Within r2SCAN, Zn replacing Hg (site 2 of 4) in Cd3Hg4STe6 in P1 (1 out of 8) is found to have a substitution energy E_sub of -0.74 eV. Within HSE06, a neutral F vacancy in YRhF6 in R-3 (32-atom cell) (remark: doubtful: it relaxed to a cell whose proportions differ from the given one's by over 8%) is found to have a calculated widest gap in the density of states around E_F of 3.155 eV, a calculated energy of the lowest unoccupied state relative to the highest occupied state of 3.155 eV, a total magnetic moment per cell of 1 μB and a largest atomic spin magnetic moment of 0.698 μB. Within rVV10, a free-standing 2D crystal of Hf4ZrS8Te2 in C2/m (1L) is found to have an electron affinity χ of 5.12 eV. Within AM05, PtAg3 in Pm-3m is found to have an electronic density of states near the Fermi level (within about 0.4 eV) of 0.360 states/eV per atom. The (010) face of BeZnS2 in Cm (thickness t = 7.2 Å) was studied in PET-OMat-S (machine-learned potential), where its surface energy equals 0.44 J/m2. Within HSE06, a neutral Al-on-Ni antisite (site 1 of 2) in Ni2AgCuAl6 in P3m1 (40-atom simulation cell, with respect to the elemental phases) (remark: doubtful: it includes the strain energy of another functional's geometry) is found to have an E_form of 2.78 eV. Within rVV10, L21 MgNi2Sb is found to have an electronic density of states near the Fermi level (within about 0.2 eV) of 0.421 states/eV per atom and a mean Fermi speed of 6.324 10⁵ m/s. A neutral Nb-on-Rh antisite in Nb2Mn3Rh in P63/mmc (periodic cell with 36 atoms) was studied in r2SCAN, where its electronic density of states near the Fermi level (within about 0.4 eV) equals 1.065 states/eV per atom. A neutral Ga vacancy (next to 6 Ga, 1 In and 3 Zn) in Zn6InGa8 in R-3 (30-atom cell) was studied in HSE06, where its electronic density of states near the Fermi level (within about 0.4 eV) equals 0.292 states/eV per atom. The (11-20) surface of SmTlSe2 in R-3m (4.2 Å film) was studied in r2SCAN, where its surface energy equals 0.43 J/m2. Sr substituting for Ca in CaAgAsO4 in I-4 (1 in 4) was studied in r2SCAN, where its calculated widest gap in the density of states around E_F equals 2.048 eV and its calculated energy of the lowest unoccupied state relative to the highest occupied state equals 2.048 eV. The (11-20) face of Ru2IrCo4 in R3m (thickness t = 3.9 Å) was studied in r2SCAN (remark: doubtful), where its surface energy equals 2.62 J/m2. Within r2SCAN, the (110) surface of V5W4Cr in P4/mmm (4.3 Å film) is found to have an average nearest-neighbor distance ⟨d_NN⟩ of 2.449 angstrom, a slab thickness between the outermost nuclei of 2.043 angstrom and a smallest interatomic separation of 2.296 angstrom. A neutral Pt-on-Pd antisite (site 7 of 7) in PtPd14Bi in Amm2 (32-atom simulation cell, with respect to the elemental phases) was studied in MS-PBEl (remark: doubtful: it includes the strain energy of another functional's geometry), where its E_form equals 0.05 eV. The (100) face of La2SnSe5 in Pbam (thickness t = 8.1 Å) was studied in HISS+SOC (remark: doubtful: this k-mesh is coarse for a metal), where its electron affinity χ equals 5.31 eV. A neutral vacancy on the S sublattice in LiAg2SbS4 in I-4 (32-atom simulation cell, with respect to the elemental phases) was studied in PBEsol, where its E_form equals 0.59 eV. Within LDA, Ni replacing Zn in Zn2Al7 in P-31m (1 out of 6) (remark: doubtful: it includes the strain energy of another functional's geometry) is found to have a substitution energy E_sub of -0.85 eV. Within PBEsol, a (11-20) thin film of LiSn3BiTe5 (thickness t ≈ 9 Å (ordered-cell indices)) is found to have an electron affinity χ of 4.02 eV. Within vdW-DF-cx, Si replacing P (site 4 of 5) in In4Al2NP5 in Pm (1 out of 10) (remark: doubtful: it includes the strain energy of another functional's geometry) is found to have a substitution energy E_sub of 1.71 eV. As measured, EuPtGe3 (I4mm) has a saturation moment per atom of 1.3 μB (BaNiSn3-type tetragonal, single crystal, in a saturating field, 1.85 K, magnetisation). Within PBEsol, EuPtGe3 in I4mm is found to have a magnetic moment of 1.35 μB/atom. Within r2SCAN, CmCl3 in P63/m is found to have a formation energy from the elements of -2.54 eV atom⁻¹. Within HSE06, ZnPbAsSb in I212121 (remark: doubtful: it includes the strain energy of another functional's geometry) is found to have a formation energy from the elements of -0.04 eV atom⁻¹. Within PBEsol, the (100) surface of Cs2NbCl4I2 in I4/mmm (11.6 Å film) is found to have an electronic density of states near the Fermi level (within about 0.2 eV) of 1.231 states/eV per atom. Within PET-MAD-S 1.6 (machine-learned potential), LaZrTe3 in C2/m is found to have a formation energy from the elements of -1.44 eV atom⁻¹. Within r2SCAN, a neutral Ru vacancy (8-fold site) in Mo2Ru4CuAl in R-3m (32-atom cell) is found to have an electronic density of states near the Fermi level (within about 0.4 eV) of 0.377 states/eV per atom. Bi replacing Al in CaF2-type PtAl2 (1 out of 16) was studied in PBEsol, where its substitution energy E_sub equals 1.79 eV. A neutral vacancy on the Zn sublattice (site 2 of 2) in CdZnO2 in R3m (32-atom simulation cell, with respect to the elemental phases) was studied in r2SCAN+rVV10, where its E_form equals 5.93 eV. D019 Mn3Ge was studied in PBEsol, where its cell volume per atom equals 11.5 A^3/atom. Si replacing P in CaCu4P2 in R-3m (1 out of 8) was studied in rVV10 (remark: doubtful: it includes the strain energy of another functional's geometry), where its substitution energy E_sub equals 0.65 eV. The (100) face of BeCdSe2 in Pna21 (thickness t = 6.7 Å) was studied in HSE06, where its ionization energy equals 6.45 eV. Within HSE06, Bi replacing Hg in Cd5HgS4Se2 in P3m1 (1 out of 4) is found to have a calculated widest gap in the density of states around E_F of 1.542 eV and a calculated energy of the lowest unoccupied state relative to the highest occupied state of 0.000 eV. Within r2SCAN, a neutral Mg-on-Sn antisite in MgGaSnN3 in Cc (36-atom simulation cell, with respect to the elemental phases) is found to have an E_form of 1.82 eV.